Computed values

HfTi2N3 in P21/m
functional: r²SCAN
heat of formation: -1.9 eV atom⁻¹

CrGaBr2F in No. 123, AFM, alternating (110) planes
functional: r²SCAN
maximum spin magnetic moment on a single atom: 3.415 μB

ordered Mg0.5Cd0.5S in No. 8
functional: r2SCAN0
calculated bandgap: 4.1 eV

KScIn2Br6 in R3, at 1.5 GPa
functional: r²SCAN
remark: doubtful
V/N: 32 A^3/atom

AuAg2Te2 in No. 12, (010)-plane biaxial strain: +2.4%
functional: PBEsol
electronic density of states near the Fermi level (within about 0.2 eV): 0.288 states/eV per atom
energy relative to the unstrained structure: 1.435 meV/atom
average in-plane stress (tensile positive): 0.515 GPa

Bi3Se4 in No. 166, (0001) plane strained biaxially by -3%, remaining dimensions unchanged
functional: r2SCAN+D3(BJ)
mean nearest-neighbour distance: 2.871 angstrom
minimum first-shell coordination distance d_min of Bi: 2.820 angstrom
maximum distance from Bi to its first-shell neighbors: 3.114 angstrom

C20H20F6O4PS12 in No. 2, P = 3 GPa
functional: optB86b-vdW
electronic density of states near the Fermi level (within about 0.4 eV): 0.060 states/eV per atom

SbNS2Cl6 in No. 71
functional: PET-OMat-S+D3(BJ) (machine-learned potential)
V/N: 25 A^3/atom
experiment: volume = 26.22 Å³/atom (diffraction)

Na5PO4Te in P4/nmm
functional: MACE-MPA-0 (machine-learned potential)
modulus of rigidity (Hill average): 16.28 GPa
Hill-averaged Young's modulus: 41.78 GPa
elastic stiffness coefficient c11: 46.93 GPa
elastic stiffness coefficient c12: 27.18 GPa
elastic stiffness coefficient c13: 23.39 GPa
elastic stiffness coefficient c33: 47.70 GPa

HgSnBi2 in Fm-3m, at 1.5 GPa
functional: HSE06
V/N: 28 A^3/atom

C5H8BrIN2OTe in No. 2
functional: r2SCAN+D3(BJ)
crystallographic density D_x: 2.824 g/cm³
mean nearest-neighbour distance: 1.341 angstrom
a-axis lattice constant: 8.036 angstrom
unit-cell edge length b: 8.715 angstrom
lattice parameter c: 9.343 angstrom
avg. 1NN shell distance (Te site): 2.100 angstrom

arsenic trioxide in No. 186
functional: r²SCAN
harmonic average of the effective mass of holes over crystal directions: 2.062 mₑ

Pb2Sb2S3Po2 in P-3m1
functional: HSE06
electron band mass: 0.08 mₑ

Ti2ReS3Se3 in No. 8, using the Hf2ReS3Se3 cell parameters
functional: HSE06
electronic density of states near the Fermi level (within about 0.2 eV): 0.110 states/eV per atom

Rb2LaLuTe4 in No. 10
functional: PBEsol
harmonic average of the effective mass of holes over crystal directions: 0.374 mₑ
modulus of rigidity (Hill average): 16.47 GPa
Hill-averaged Young's modulus: 41.48 GPa
VRH Poisson's ratio: 0.259
longitudinal sound velocity v_l (polycrystalline): 3.023 km s⁻¹

AuGeBi in P3m1
functional: PBEsol
calculated bandgap: 0.0 eV